DFT results

Formula	Symmetry	Case	experimental value	Method	Cell volume per atom [A^3/atom]
CoPt3Sn2Se12	C2/m, monoclinic	no spin	-	r2SCAN+rVV10	22.2
LiAc2BiO6	P21/c	-	-	DFT-r2SCAN	14.3
K3PS4	I-43m	-	K3PS4 (Pnma): volume 26.93 Å³/atom (diffraction)	DFT-r2SCAN	27.6
Sr2CoIrO6	I4/m, tetragonal	-	-	DFT-r2SCAN	12.0
Na3SbO3	P-3, trigonal	-	-	DFT-PBE	18.3
Cs2FeO(PO4)	Ama2, orthorhombic	-	-	r2SCAN+U	19.3
Heusler ScPd2Pb	-	-	-	DFT-PBE	18.8
AgAsO3	C2/m	-	AgAsO3 (Pca21): volume 13.57 Å³/atom (diffraction)	DFT-r2SCAN	12.2